{"compound": "MnV₂Br₆", "space_group": "No. 34", "method": "r2SCAN+rVV10", "remark": "the magnetic order is undecided", "net magnetic moment μ [μB/atom]": 0.0}
{"compound": "Ti₃Nb₄Sn", "space_group": "No. 229", "method": "GGA-PBE", "net magnetic moment μ [μB/atom]": 0.0}
{"compound": "KPt₂ScO₆", "space_group": "No. 63", "method": "r²SCAN", "mass density [g/cm3]": 5.92, "crystal binding energy relative to isolated atoms [eV/atom]": 4.98}
{"compound": "β-zirconium nitride chloride", "system": "start: r²SCAN", "experimental value": "band gap = 3.0 eV", "method": "GW (G0W0@r2SCAN)", "theoretical band gap Eg [eV]": 2.9}
{"compound": "SrLaCr₂As₄", "space_group": "No. 11", "method": "GGA-PBE", "formation energy per atom [eV/atom]": -0.7}
{"compound": "CuFeO(AsO₄)", "space_group": "No. 62", "method": "r²SCAN", "net magnetic moment μ [μB/atom]": 0.0}
{"compound": "Sc5Ga3", "space_group": "Cmcm", "method": "r²SCAN", "mass density [g/cm3]": 4.40, "energy above the lowest-energy combination of other phases [meV atom⁻¹]": 114, "crystal binding energy relative to isolated atoms [eV/atom]": 4.07, "density of states at the Fermi level [per eV per atom]": 0.81}
{"compound": "TaNi₃", "space_group": "No. 51", "method": "r²SCAN", "net magnetic moment μ [μB/atom]": 0.0}
{"compound": "Ta₃Mo₅B₇", "space_group": "No. 25", "method": "GGA-PBE", "formation energy per atom [eV/atom]": -0.6}
{"compound": "Mn2Rh5CuSb2", "space_group": "R3m", "method": "r²SCAN", "mass density [g/cm3]": 10.41, "crystal binding energy relative to isolated atoms [eV/atom]": 4.68, "density of states at the Fermi level [per eV per atom]": 0.39}
{"compound": "C15 CaNi2", "space_group": "Fd-3m", "method": "GGA-PBEsol", "mass density [g/cm3]": 5.93, "density of states at the Fermi level [per eV per atom]": 1.02}
{"compound": "Ra₂CdAs₂", "space_group": "No. 62", "method": "r2SCAN+rVV10", "rigidity modulus [GPa]": 19, "elastic modulus [GPa]": 48}
{"compound": "Co₂MnMoO₆", "space_group": "No. 146", "method": "r2SCAN+U", "theoretical smallest direct band-gap energy Eg,dir [eV]": 1.39}
{"compound": "LiGeTaO₅", "space_group": "No. 15", "method": "r²SCAN", "mass density [g/cm3]": 5.64, "energy above the lowest-energy combination of other phases [meV atom⁻¹]": 8, "crystal binding energy relative to isolated atoms [eV/atom]": 5.97}
{"compound": "KF₃", "space_group": "No. 141", "method": "r²SCAN", "formation energy per atom [eV/atom]": -1.4}
{"compound": "YRh(BO₃)₂", "space_group": "No. 148", "method": "r2SCAN+rVV10", "mass density [g/cm3]": 4.97, "energy above the lowest-energy combination of other phases [meV atom⁻¹]": 38, "crystal binding energy relative to isolated atoms [eV/atom]": 6.56}